Calculated properties

## GeSiO4 (I41md)
PBEsol+U results
reciprocal of the direction-averaged inverse hole effective mass: 1.284 m_e

## MgCdZnO3 (P1), P1 order with 69% unlike pairs
HSE06@PBE results
computed energy gap: 2.4 eV

## tetragonal Mn6InGeC2 (P4/mmm, tetragonal)
GGA-PBE results
mean atomic volume: 12 Å^3/atom

## LiGaTe2 (R3m), on the lattice of LiInTe2
PET-OMat-S (machine-learned potential) results
Voigt–Reuss–Hill shear modulus: 8.84 GPa
VRH-averaged elastic modulus E: 21.41 GPa
elastic constant C11: 32.09 GPa
elastic constant C12: 13.65 GPa
elastic constant C13: 2.72 GPa
elastic constant C33: 17.71 GPa

## 4H-Ge (P63/mmc), -1% biaxial strain in the (0001) plane
GFN1-xTB (tight binding) results
mean atomic volume: 24 Å^3/atom
lab value: unstrained Ge (Fd-3m): volume 22.63 Å³/atom (diffraction)

## orthorhombic ordered GaP0.25As0.5Sb0.25 (Pmm2, orthorhombic)
PET-OMAD-S (machine-learned potential) results
enthalpy of formation: -0.3 eV atom⁻¹

## NiAg3 (Pm-3m)
GGA-PBEsol results
Voigt-Reuss-Hill Poisson ratio ν_VRH: 0.373
longitudinal acoustic velocity (polycrystalline average): 4.211 km s⁻¹
transverse elastic wave velocity in the polycrystal: 1.892 km s⁻¹
Θ_D (elastic): 257.3 K

## hexagonal BaGa5 (P6/mmm, hexagonal)
MACE-MPA-0 (machine-learned potential) results
Voigt–Reuss–Hill shear modulus: 5.72 GPa
VRH-averaged elastic modulus E: 16.39 GPa
elastic constant C11: 69.09 GPa
elastic constant C12: 46.68 GPa
elastic constant C13: 20.15 GPa
elastic constant C33: 58.76 GPa

## monoclinic Sc5AlN6 (C2/m, monoclinic), [100] axis strained uniaxially by +2.25%
HSE06 results
computed energy gap: 1.2 eV

## tetragonal La2AlNiO6 (P4/mmm, tetragonal), (001) in-plane biaxial strain of -1%
r²SCAN results
remark: doubtful
maximum local spin moment: 0.475 Bohr magnetons

## SnSiO4 (F-43m)
MACE-MPA-0 (machine-learned potential) results
remark: without LO-TO splitting
highest phonon wavenumber at q = 0 (without LO–TO splitting): 1032 1/cm

## SnSi5Ge6 (Pmm2)
SevenNet-0 (machine-learned potential) results
frequency of the lowest Γ-point optical mode (negative values denote imaginary frequencies): 52.39 1/cm

## Ga3AlP3As (R3m), -4.5% biaxial strain in the (11-20) plane
GFN1-xTB (tight binding) results
mean atomic volume: 21 Å^3/atom

## RbAgAu6S4 (Cm)
GGA-PBE results
density: 7.516 g/cc
mean nearest-neighbour distance: 2.438 angstrom
lattice parameter a: 17.23 angstrom
lattice parameter b: 4.461 angstrom
unit cell dimension c: 8.639 angstrom
β angle of the conventional unit cell: 90.23 degrees

## orthorhombic NbMo4 (Fmmm, orthorhombic)
WC results
frequency of the lowest Γ-point optical mode (negative values denote imaginary frequencies): 88.86 1/cm

## tetragonal Mn3Al (I4/mmm, tetragonal), (001) in-plane biaxial strain of +2%
optB86b-vdW results
magnetic moment: 0.3 μB per atom